{"compound": "ScAg2BiS4", "space_group": "P2/m", "method": "HSE06", "calculated band gap [eV]": 1.63}
{"compound": "monoclinic indium gallium aluminum telluride InGaAlTe3", "space_group": "Cm, monoclinic", "method": "r²SCAN+D3(BJ)", "mean electron effective mass [m_e]": 0.26}
{"compound": "BiSeCl", "space_group": "P21/m", "method": "HSE06+D3", "density [g/cm³]": 5.830, "mean distance to the nearest neighbour [Å]": 2.842, "lattice constant a [Å]": 6.220, "lattice constant b [Å]": 4.107, "lattice constant c [Å]": 7.212, "β of the conventional cell [°]": 90.87}
{"compound": "tetragonal S2Sb2Te", "space_group": "I4/mmm, tetragonal", "method": "SevenNet-l3i5 (machine-learned potential)", "volume [Å³/atom]": 25.2}
{"compound": "hexagonal Sr2NiAg intermetallic", "space_group": "P63/mmc, hexagonal", "method": "MACE-MPA-0 (machine-learned potential)", "lowest optical phonon at the zone centre (negative if imaginary) [cm⁻¹]": 19.26}
{"compound": "trigonal niobium titanium tantalum carbide Nb2TiTaC4", "space_group": "P3m1, trigonal", "method": "HSE06", "formation energy [eV/atom]": -0.24}
{"compound": "tetragonal hafnium cobalt germanide HfCoGe2", "space_group": "P4/nmm, tetragonal", "method": "SevenNet-0 (machine-learned potential)", "formation energy [eV/atom]": -0.60}
{"compound": "monoclinic manganese iron fluoride Mn2FeF9", "space_group": "C2/c, monoclinic", "method": "PBE+U", "volume [Å³/atom]": 15.8}
{"compound": "rhombohedral FeO6Rb2Se2", "space_group": "R-3m, rhombohedral", "method": "MACE-MPA-0 (machine-learned potential)", "volume [Å³/atom]": 17.2}
{"compound": "monoclinic C7H3F2N", "space_group": "P21/m, monoclinic", "system": "pressure: 4 GPa", "method": "rVV10", "volume [Å³/atom]": 9.5, "experiment": "C7H3F2N (P21/m) at ambient pressure: volume 11.80 Å³/atom (172 K, diffraction)"}
{"compound": "Cr2Co3Sn2", "space_group": "R3m", "system": "-1% biaxial strain in the (0001) plane", "method": "PBEsol+DMFT", "largest lasting moment of a d shell in the paramagnet [μB]": 3.282, "largest instantaneous moment of a d shell [μB]": 3.588}
{"compound": "orthorhombic strontium pyrotantalate (Sr2Ta2O7)", "space_group": "Cmc21, orthorhombic", "system": "uniaxially strained by +1.5% along [010]", "method": "r2SCAN", "longest distance from O to its first shell of neighbours [Å]": 2.168, "mean transverse strain [%]": -0.253}
{"compound": "monoclinic LiO8P3", "space_group": "C2/m, monoclinic", "method": "HSE06", "remark": "doubtful: it relaxed to a cell whose proportions differ from the given one's by over 8%", "onset of strong absorption (10 per μm) [eV]": 8.895, "reflectance at 589 nm [%]": 4.293, "refractive index at 589 nm": 1.523, "extinction coefficient at 589 nm": 0.000, "refractive index at 193 nm": 1.628, "extinction coefficient at 193 nm": 0.000}
{"compound": "orthorhombic copper mercury indium sulfide CuHg2InS4", "space_group": "Pmn21, orthorhombic", "method": "r²SCANh+SOC", "calculated band gap [eV]": 0.57}
{"compound": "rhombohedral CdHg2S2Se", "space_group": "R3m, rhombohedral", "system": "-1.5% (0001) biaxial strain", "method": "r2SCAN", "volume [Å³/atom]": 26.6}
{"compound": "tetragonal AgGdOSe", "space_group": "P4/nmm, tetragonal", "method": "PBEsol", "mean electron effective mass [m_e]": 0.19}
{"compound": "tetragonal silver aluminum selenide AgAl2Se4", "space_group": "P-42m, tetragonal", "method": "r2SCAN", "formation energy [eV/atom]": -0.71}
{"compound": "monoclinic ordered Tl2S0.5Se0.5", "space_group": "C2/m, monoclinic", "system": "-1.6% (010) biaxial strain", "method": "rVV10", "volume [Å³/atom]": 31.7}
{"compound": "modified spinel zinc silicate", "system": "-2.4% (100) biaxial strain", "method": "HSE06", "calculated band gap [eV]": 4.38, "experiment": "unstrained Zn2SiO4 (willemite, R-3): band gap 5.4 eV"}
{"compound": "tetragonal NiIn4Ag intermetallic", "space_group": "P4/mmm, tetragonal", "system": "+0.5% (001) biaxial strain", "method": "LDA", "density of states within about 0.2 eV of the Fermi level [states/eV per atom]": 0.416}
{"compound": "orthorhombic zirconium nickel oxide Zr3NiO", "space_group": "Cmcm, orthorhombic", "system": "-1% (001) biaxial strain", "method": "r2SCAN", "lattice constant a [Å]": 3.302, "lattice constant b [Å]": 10.84, "lattice constant c [Å]": 8.853, "density [g/cm³]": 7.305, "mean distance to the nearest neighbour [Å]": 2.355, "shortest distance from Zr to its first shell of neighbours [Å]": 2.270}
{"compound": "monoclinic AsBa2BiZn", "space_group": "P21/m, monoclinic", "method": "PBEsol", "volume [Å³/atom]": 34.7}
{"compound": "B2 MnRh", "method": "LDA", "density of states within about 0.2 eV of the Fermi level [states/eV per atom]": 0.773, "mean Fermi velocity [10⁵ m/s]": 4.304, "spin polarisation near the Fermi level [%]": 68.54, "largest spin moment on one atom [μB]": 3.281, "experiment": "MnRh (tetragonal CuAu (L1_0) type, P4/mmm): ordered moment 2.3 μB (for Mn, 77 K, neutron diffraction)"}
{"compound": "orthorhombic Co5Pd2 intermetallic", "space_group": "Immm, orthorhombic", "system": "nonmagnetic calculation", "method": "PBEsol", "density of states within about 0.4 eV of the Fermi level [states/eV per atom]": 2.195}